First-principles data

According to B3LYP, tetragonal barium lead tin oxide (BaPbSn2O6) [P4/mmm, No. 123] (+3.6% shear strain between [110] and [001]) has a calculated bandgap energy of 3.2 eV.
According to DFT-PBE, InGa3N4 [P-4m2] has a calculated lowest direct band-gap energy E_dir of 0.904 eV. Measurements on InGa3N4 (alloy, P63mc) find a band gap of 2.55 eV (film, 105 nm, 295 K, optical transmission).
According to DFT-PBE, hexagonal Mn-Fe-Sn compound Mn3Fe3Sn2 [P-6m2, No. 187] (+1.5% biaxial strain in the (0001) plane) has a volume per atom of 14 Å³ per atom.
At the DFT-PBEsol level, GaAlSe3 [R-3] (remark: doubtful: the gap is so narrow that the bands may be crossed or inverted) shows a calculated bandgap energy of 0.1 eV.
According to DFT-PBEsol, orthorhombic indium gallium aluminum nitride (In2GaAlN4) [Aem2, No. 39] (remark: doubtful: it relaxed to a cell whose proportions differ from the given one's by over 8%) has a volume per atom of 13 Å³ per atom.
At the DFT-r2SCAN level, triclinic Al-Cu compound AlCu [P-1, No. 2] (+2% uniaxial strain along [001]) shows a longest center-to-vertex distance in the Al coordination polyhedron of 3.038 Å and a strain averaged over the two transverse directions of -0.491 %.
According to SevenNet-0 (machine-learned potential), low-temperature 4H-strontium manganite (remark: not the ground state) has a total-energy difference E − E_P63/mmc of -6.25 meV/atom.
At the CHGNet 0.3.0 (machine-learned potential) level, hexagonal Mg2PH [P-6m2, No. 187] (at 6 GPa) shows a volume per atom of 18 Å³ per atom.
At the r²SCAN+rVV10 level, trigonal Mg3H4O5 [P-3m1, No. 164] shows an effective mass of electrons of 0.45 m_e.
At the revPBE level, orthorhombic Ni4As3Bi [Pmm2, No. 25] (-1% uniaxial strain along [100]) shows an electronic DOS in a window of about ±0.2 eV centered on the Fermi energy of 0.621 states/eV per atom.
According to HSE06@PBE, orthorhombic AlGa5P3As3 [Pmm2, No. 25] (-2% uniaxial strain along [001]) has a calculated bandgap energy of 1.8 eV.
According to MACE-MPA-0 (machine-learned potential), orthorhombic Ru-Co-Pt-Ag compound RuCoPtAg [Pmmm, No. 47] (at 4.5 GPa) has a volume per atom of 14 Å³ per atom.
According to DFT-PBEsol, orthorhombic Mn-Fe-Ni compound MnFe2Ni3 [Pmmm, No. 47] (-2.4% biaxial strain in the (100) plane) (remark: doubtful) has an E_strain of 16.20 meV/atom.
According to RPBE, C11b AlCr2 has a volume per atom of 13 Å³ per atom.
According to PET-OMat-S (machine-learned potential), orthorhombic cobalt niobium silicide (CoNbSi2) [Pmmm, No. 47] has a bulk elastic modulus of 175 GPa.
At the PBE+U level, Tl6VO5 [I4mm] shows a volume per atom of 27 Å³ per atom.
According to DFT-PBEsol, rhombohedral Cd5S3Se2 [R3m, No. 160] has a ρ of 5.185 g/cm3, an average nearest-neighbour interatomic distance of 2.555 Å, a cell parameter a of 4.196 Å, a unit-cell edge length c of 51.43 Å and a mean distance d_avg of the 4 nearest atoms from the Cd site of 2.571 Å.
According to rev-vdW-DF2, orthorhombic AlGaB2N4 [Pmm2, No. 25] has an E_form of -0.3 eV per atom.
At the DFT (LDA) level, MoPt2-type Pt2V shows an electronic DOS in a window of about ±0.2 eV centered on the Fermi energy of 0.664 states/eV per atom and an avg. Fermi velocity v_F of 4.777 10⁵ m/s.
According to PBE+U, monoclinic cadmium chromium oxide (CdCr4O7) [C2/c, No. 15] has a largest local magnetic moment (spin contribution) of 2.970 μ_B.
According to DFT-r2SCAN, face-centered cubic cobalt (+1.5% uniaxial strain along [111]) has a magnetization M of 1.9 μ_B/atom. Measurements on unstrained Co (fcc, Fm-3m) find a saturation moment per atom of 1.7 μB (approximate value).
According to rSCAN, rhombohedral Al2CO (aluminum monoxycarbide) [R3m, No. 160] (remark: doubtful: it includes the strain energy of another functional's geometry) has an E_form of -1.3 eV per atom.
At the RPBE level, LiCa2LaTi4O12 [I4/mmm] (at 8 GPa) shows a calculated bandgap energy of 2.2 eV.
At the DFT-PBEsol level, Mo3IrCuAl3 [P3m1] (+2% biaxial strain in the (0001) plane) shows a lattice strain Δd/d_0 of the (0001) planes of -1.195 %.